Computed values

Calculations on ZnRhSr (P4/nmm) with DFT (r2SCAN) yield an average volume per atom of 22.3 A^3/atom. With DFT (r2SCAN), we obtain for AlB₄N₅ (I4̄m2) (-1.5% biaxial strain in the (001) plane) an average volume per atom of 6.5 A^3/atom. Calculations on Cd₃Se₂S (Cmc2₁) with DFT-PBEsol yield an average volume per atom of 26.9 A^3/atom. Calculations on TiNb3 (Fm-3m) with MACE-MPA-0 (machine-learned potential) yield an average volume per atom of 18.0 A^3/atom. Calculations on CuNa₂As (Cmcm) with DFT (LDA) yield an average volume per atom of 19.4 A^3/atom. Calculations on AlW₂ (I4/mmm) with DFT-PBEsol yield an average volume per atom of 15.4 A^3/atom. Calculations on PtRuO₄ (Cmmm) (at 4 GPa) with DFT-PBEsol yield an average volume per atom of 10.4 A^3/atom. With PET-OMat-S (machine-learned potential), we obtain for InAl4Sb5 (R3m) an average volume per atom of 31.4 A^3/atom. Calculations on chalcopyrite CuBSe₂ (+1% biaxial strain in the (001) plane) with rVV10 yield an average volume per atom of 17.9 A^3/atom. With r²SCAN+SOC, we obtain for HfTiSi (P4/nmm) an average volume per atom of 17.1 A^3/atom. Calculations on 1T-titanium disulphide (-2% uniaxial strain along [11-20]) with HSE06+D3(BJ) yield an average volume per atom of 17.6 A^3/atom. In experiments on unstrained TiS2 (P-3m1), the volume is 18.96 Å³/atom (diffraction). Calculations on GaAg₂Rh (P4/mmm) with AM05 yield an average volume per atom of 15.1 A^3/atom. Calculations on MgCd2ZnS4 (P-42m) with DFT (LDA) yield an average volume per atom of 21.9 A^3/atom. Calculations on YSc2InN4 (Cmmm) with sX-LDA yield an average volume per atom of 12.1 A^3/atom. Calculations on AlIn₃P₄ (R3m) with hybrid DFT (HSE06) yield an average volume per atom of 24.3 A^3/atom. Calculations on Ti2CoAl3 (R-3m) (at 2 GPa) with hybrid DFT (HSE06) yield an average volume per atom of 14.3 A^3/atom. With DFT (r2SCAN), we obtain for CdSnSeO6 (P312) an average volume per atom of 12.1 A^3/atom. Calculations on Al₂Cu₄HfCa (P6̄m2) with r²SCAN+SOC yield an average volume per atom of 16.5 A^3/atom. With rev-vdW-DF2, we obtain for elemental nitrogen (N) (P6₃/mmc) (remark: doubtful: two programs disagree under rev-vdW-DF2) an average volume per atom of 22.0 A^3/atom. With DFT-PBEsol, we obtain for Al₂Cu₂Ti (I4/mmm) an average volume per atom of 13.9 A^3/atom. Calculations on Mg₆SiAl (P4/mmm) with mBEEF yield an average volume per atom of 19.5 A^3/atom. With HISS, we obtain for CuPdScGe₂ (I4̄m2) an average volume per atom of 16.3 A^3/atom. With AM05, we obtain for InPd₆Hf (P4/mmm) an average volume per atom of 15.5 A^3/atom. With DFT-PBEsol, we obtain for AlNbC (P4/nmm) an average volume per atom of 13.1 A^3/atom.